Within DFT-r2SCAN, lanarkite-type Pb2MoO5 is found to have a mass density of 6.99 g cm⁻³, an energy relative to competing phases of -4 meV per atom and a cohesive energy of the solid of 4.96 eV per atom. Measurements on Pb2MoO5 (C2/m) find a density of 7.1 g/cm³ (single crystal).

KNa3Hf2O6 (P63/mcm) was studied in DFT-HSE06, where its calculated bandgap energy equals 5.34 eV.

Hf6PtAl2 (P-62m, No. 189) was studied in DFT-r2SCAN, where its rigidity modulus equals 71 GPa and its elastic modulus (E) equals 181 GPa.

BaTa2V2O11 (R-3m, No. 166) was studied in DFT-r2SCAN, where its calculated Kane parameter E_p for the transition across the lowest direct bandgap equals 0.07 eV.

Nb4AlC2 (P6_3/mmc, No. 194) was studied in DFT-r2SCAN, where its mass density equals 6.94 g cm⁻³, its energy relative to competing phases equals 59 meV per atom, its cohesive energy of the solid equals 6.90 eV per atom and its DOS at the Fermi level equals 0.57 per eV per atom.

TlCaZrF7 (Cmcm, No. 63) was studied in an optimally tuned hybrid (PBE-based), where its tuned short-range exact-exchange admixture equals 66.6 % and its spatial spread of the Wannier orbital on which the hybrid functional is tuned equals 1.86 Å².

Ti2In2N (R-3m, No. 166) was studied in DFT-r2SCAN, where its rigidity modulus equals 57 GPa and its elastic modulus (E) equals 145 GPa.

the (331) Ni2MnIn surface (Fm-3m, No. 225) was studied in DFT-r2SCAN, where its surface energy γ equals 1.59 J/m^2.

Mg2SnSiN4 (I-42m, No. 121) was studied in Boltzmann equation in r2SCAN, where its κ_L anisotropy (max/min) at 300 K from the r²SCAN phonon BTE equals 1.27, its minimum principal component of κ_ph(300 K) from the BTE at the r²SCAN level equals 41.86 W/m-K, its mean phonon Γ/ω (r2SCAN, 300 K) equals 0.3 % and its κ_l,avg (300 K, phonon BTE, r2SCAN) equals 49.34 W/m-K.

Within DFT-HSE06, InSb3S6 (Cmc21) is found to have a calculated bandgap energy of 2.01 eV.

Within r2SCAN+rVV10, FeAl2Se4 (P-3m1, No. 164) (remark: the magnetic order is undecided) is found to have a magnetic moment of 0.00 μB/atom.

Within DFT-r2SCAN, LaAlGe (I4_1md, No. 109) is found to have a heat of formation of -0.81 eV per atom.

Within DFT-r2SCAN, LiZn2GaSe4 (I-42m, No. 121) is found to have a B_0 of 52 GPa.

Within DFT-r2SCAN, CaB2O4-I is found to have a highest principal lattice thermal conductivity (LTC) at 300 K from an r2SCAN phonon BTE calculation of 8.45 W/m-K.

Within r2SCAN+rVV10, BeInGaSe4 (I-4) is found to have a largest longitudinal-mode acousto-optic figure of merit of 17.73 10⁻¹⁵ s³/kg, a largest Brillouin scattering figure of merit n⁷p²/ρv of 539 10⁻⁹ m² s/kg, a dn_avg/dP of 12.76 10⁻³ per GPa and a maximum stress-optic coefficient of 22.81 per TPa.

Sr2NiWO6 (I4/m, No. 87) was studied in harmonic phonons (r2SCAN+U, with PBEsol+U's Born charges), where its lowest optical phonon frequency at Γ from r2SCAN+U (negative if imaginary) equals 26 cm-1, its highest zone-centre mode frequency from r²SCAN+U, neglecting LO–TO splitting equals 853 cm-1, its lowest vibrational frequency among modes that double the unit cell (r2SCAN with Hubbard U, negative for an unstable mode) equals 25 cm-1, its imaginary soft-mode frequency from r2SCAN with a Hubbard U correction (most negative value, 0 if none) equals 0 cm-1, its maximum phonon frequency ω_max calculated with r²SCAN+U equals 853 cm-1 and its average phonon frequency (r2SCAN+U) equals 322 cm-1. As measured, it has a highest zone-centre phonon of 850 cm⁻¹ (powder, Raman).